Computed values

Crystal & Space group & System & Functional & Remark & Result & lab value \\
\hline
Hg & P6/mmm & - & GGA-PBEsol & - & volume 24 Å³/atom & Hg (P21/c): volume = 45.13 Å³/atom (diffraction) \\
Nb2WCN2 & P3m1 & +1.6% uniaxial strain along [0001] & GGA-PBE & - & density of states within about 0.2 eV of the Fermi level 0.160 states/eV per atom; energy relative to the unstrained cell 5.878 meV/atom; uniaxial stress, positive in tension 11.17 GPa & - \\
Ni2 P2 Sr1 Ti1 & R3m & - & PET-OMat-S (machine-learned potential) & - & energy of formation -0.7 eV/atom & - \\
Ga1 N1 & - & -1% [0001] uniaxial strain & GGA-PBEsol & doubtful & uniaxial stress, positive in tension -3.306 GPa & - \\
Cs4H4Se3SO16 & P1 & +4.5% shear strain between [100] and [010] & GGA-PBEsol & - & mean electron mass 0.75 m_e & - \\
Ba1 Co2 O6 Zr1 & P4/mmm & - & GGA-PBEsol & - & energy of formation -2.0 eV/atom & - \\
HfNbN2 & P-3m1 & - & GGA-PBE & doubtful & density of states within about 0.2 eV of the Fermi level 0.276 states/eV per atom & - \\
willemite-II Si3N4 & - & - & DFT-LDA & doubtful: it includes the strain energy of another functional's geometry & energy of formation -1.3 eV/atom & Si3N4 (P63): formation enthalpy = -828 kJ/mol (powder, 298.15 K, fluorine combustion calorimetry) \\
S1 Se2 Sn4 Te1 & Cm & - & GGA-PBE & - & theoretical band gap 0.3 eV & - \\
Co2PtPd2Si5 & P4mm & - & GGA-PBEsol & - & volume 13 Å³/atom & - \\
Al1 O6 Pb2 Ta1 & P4/mmm & - & r²SCAN & doubtful & mean electron mass 0.44 m_e & - \\
MoSTe & - & sheet, +2% uniaxial strain along a shortest lattice vector & HSE06@PBE & doubtful & ionization energy 6.0 eV & - \\
Al3 As5 Ga3 P1 & P3m1 & - & PET-OMat-S+D3(BJ) (machine-learned potential) & - & volume 22 Å³/atom & - \\
In2 O6 Sn3 & I4/mmm & - & AM05 & - & mean electron mass 0.33 m_e & - \\
Au1 Bi1 Co1 In1 & Pmn21 & strained +3% in shear between [001] and [010] & DFT-LDA & - & theoretical band gap 0.0 eV & - \\
C1 Co3 Fe3 Ga2 & P4mm & under 6 GPa & GGA-PBE & - & volume 11 Å³/atom & - \\